| compound | symmetry | system | method | remark | cell volume per atom [Å3/atom] | lab value |
|---|---|---|---|---|---|---|
| chalcopyrite ZnGeSb2 | I-42d, #122 | - | DFT-PBEsol | - | 28 | - |
| Be1 Mg3 S2 Se1 Te1 | Cm, #8 | +1.6% uniaxial deformation along [010] | PET-OMat-S+D3(BJ) (machine-learned potential) | - | 23 | - |
| LaTiPt2Ga | I-4m2 | - | DFT-r2SCAN | - | 20 | - |
| ordered CsNaSe0.5Te0.5 | P4mm, #99 | - | r2SCAN+D3(BJ) | - | 36 | - |
| Ag1 V1 | Pmma, #51 | - | DFT-PBEsol | - | 15 | - |
| Hf2PbC | P63/mmc | - | DFT-PBEsol | - | 18 | - |
| cubic cesium tantalate | - | - | DFT (LDA) | - | 13 | - |
| Nb1 O5 V1 | Ama2, #40 | biaxial ε∥ = +2.4%, (001) plane | DFT-PBEsol | - | 20 | - |
| Fe2 Ga2 Si1 | C2/m, #12 | - | DFT-r2SCAN | doubtful: the cells may be in different spin or electronic states, so their differences needn't come from the stated change | 13 | - |
| Ca1 Cu1 F1 Te1 | P4/nmm, #129 | biaxial ε∥ = +0.75%, (001) plane | SevenNet-0 (machine-learned potential) | - | 19 | - |
| Cd6ZnSe3Te4 | R3m | - | DFT-PBEsol | - | 31 | - |
| wurtzite gallium arsenide | - | biaxial ε∥ = +1.5%, (11-20) plane | Tersoff (force field) | - | 23 | unstrained GaAs (F-43m): volume 22.59 Å³/atom (diffraction) |
| Mo1 Nb1 V2 | F-43m, #216 | - | DFT-r2SCAN | - | 15 | - |
| Ga5AlN6 | C222 | - | DFT-HSE06 | - | 11 | - |
| Au4 Ti1 | I4/m, #87 | -0.75% uniaxial deformation along [100] | DFT-HSE06 | - | 17 | - |
| Cs1 Na1 O4 Os1 | I-4, #82 | - | MACE-MPA-0 (machine-learned potential) | - | 24 | - |
| potassium metagallate (KGaO2) | I-42d, #122 | - | DFT-HSE06 | - | 15 | KGaO2 (Pbca): volume 15.07 Å³/atom (diffraction) |
| CaC2-type barium peroxide | - | -1% uniaxial deformation along [100] | DFT-PBEsol | - | 16 | unstrained BaO2 (I4/mmm): volume 16.33 Å³/atom (diffraction) |
| Cu1 H3 Ni1 | Pm-3m, #221 | - | DFT-HSE06 | - | 7 | - |
| Cu2 Ni1 | P-3m1, #164 | - | DFT-PBEsol | - | 11 | - |
| germanium tetrafluoride (GeF4) | I-43m, #217 | under 4 GPa pressure | rVV10 | - | 13 | GeF4 (I-43m) at ambient pressure: volume 16.50 Å³/atom (diffraction) |
| Pb1 S1 Se1 Sn1 | R-3m, #166 | - | DFT-PBEsol | - | 26 | - |
| ordered Hf0.5Zr0.5SeTe | Cm, #8 | - | r2SCAN+D3(BJ)-ATM | - | 28 | - |
| CrIr3 | Pm-3m | +1% uniaxial strain along [111] | MACE-MPA-0 (machine-learned potential) | - | 14 | - |